Simulation summary

Pr$_2$PdTiO$_6$ in P2$_1$/c
functional: DFT-r2SCAN
remark: 4f levels left out
calculated minimum direct energy gap: 1.35 eV

HgCdP4N8 in C2
functional: DFT-HSE06
calculated minimum direct energy gap: 3.02 eV

RbSb$_2$ in C2/m
functional: DFT-HSE06
calculated minimum direct energy gap: 1.07 eV

MgAl$_2$SiAs$_4$ in I-4
functional: DFT-HSE06
calculated minimum direct energy gap: 1.86 eV

LiGeBO$_4$ in I-4
functional: DFT-PBEsol
calculated minimum direct energy gap: 4.97 eV

alpha-GaO(OH) in Pnma
functional: DFT-HSE06
calculated minimum direct energy gap: 5.47 eV
experiment: GaO(OH) (Pnma): band gap 4.9 eV (nanostructure, UV-vis absorption)

Sm$_2$MgO$_2$Se$_2$ in P4$_2$/nmc
functional: DFT-PBE
remark: 4f levels left out
calculated minimum direct energy gap: 2.59 eV

CsAuF$_3$ in I4/mmm
functional: DFT-HSE06
calculated minimum direct energy gap: 1.54 eV

BaCd$_2$As$_2$ in I4/mmm
functional: HSEsol
calculated minimum direct energy gap: 0.52 eV
crystal density: 6.65 g/cm³
energy above the lowest-energy combination of other phases: 62 meV atom⁻¹
experiment: BaCd2As2 (CaAl2Si2-type trigonal, P-3m1): band gap 0.4 eV (ceramic, four-probe electrical resistivity versus temperature)

MoTe$_2$ in R-3m
functional: DFT-HSE06
calculated minimum direct energy gap: 1.43 eV
experiment: MoTe2 (P63/mmc): smallest direct gap 1.06 eV (spectroscopic ellipsometry)

AgZn$_2$BS$_4$ in I-4
functional: r²SCANh
calculated minimum direct energy gap: 2.79 eV
crystal density: 4.35 g/cm³

LiSrSb in Pnma
functional: DFT-HSE06
calculated minimum direct energy gap: 1.21 eV

Na$_2$CuN in Pnma
functional: DFT-HSE06
calculated minimum direct energy gap: 1.77 eV
crystal density: 3.38 g/cm³
energy above the lowest-energy combination of other phases: 59 meV atom⁻¹

Ba2CdAs2 in Cmc21
functional: DFT-HSE06
calculated minimum direct energy gap: 1.03 eV
crystal density: 5.44 g/cm³
energy above the lowest-energy combination of other phases: -76 meV atom⁻¹

Li$_4$HgAs$_2$ in P6$_3$/mmc
functional: DFT-HSE06
calculated minimum direct energy gap: 1.32 eV

Dy$_3$GaO$_6$ in Cmc2$_1$
functional: DFT-PBE
remark: 4f levels left out
calculated minimum direct energy gap: 3.72 eV

CsTl$_2$LuF$_6$ in R3
functional: DFT-HSE06
calculated minimum direct energy gap: 5.56 eV

BaLaMoO$_4$ in I4mm
functional: DFT-r2SCAN
calculated minimum direct energy gap: 0.93 eV

RbNbB$_2$O$_6$ in Pmn2$_1$
functional: DFT-HSE06
calculated minimum direct energy gap: 5.25 eV
crystal density: 3.45 g/cm³
energy above the lowest-energy combination of other phases: -13 meV atom⁻¹

BaPb$_2$F$_6$ in P-62m
functional: HSEsol
calculated minimum direct energy gap: 4.61 eV
calculated E$_g$ (with SOC): 3.98 eV
crystal density: 7.72 g/cm³
energy above the lowest-energy combination of other phases: 41 meV atom⁻¹

cubic barium scandium protactinium oxide (Ba2ScPaO6) in Fm-3m
functional: DFT-HSE06
calculated minimum direct energy gap: 5.45 eV

RbScCr$_2$O$_8$ in P-3m1
functional: DFT-HSE06
calculated minimum direct energy gap: 3.70 eV

RbLiTeO$_4$ in P2$_1$/m
functional: DFT-HSE06
calculated minimum direct energy gap: 4.03 eV

Ca$_4$FeO$_5$ in R-3m
functional: r²SCAN+U+rVV10
calculated minimum direct energy gap: 2.91 eV